We ran HSE06 on triclinic CoV2O6 (remark: the magnetic order is undecided) and found that its highest magnetic moment on any atom is 2.61 Bohr magnetons and its μ_0M_s is 0.35 T. In the lab, it shows a saturation moment per atom of 0.3222 μB (powder, in a saturating field, 2 K, magnetisation isotherm). In the lab, CoV2O6 (C2/m) shows an ordered moment of 4.77 μB (for Co, 4 K, neutron powder diffraction).

When Tl4HfTe4 (R-3, #148) is calculated with r²SCAN+rVV10, the modulus of rigidity is 11 GPa and the modulus of elasticity in tension is 30 GPa.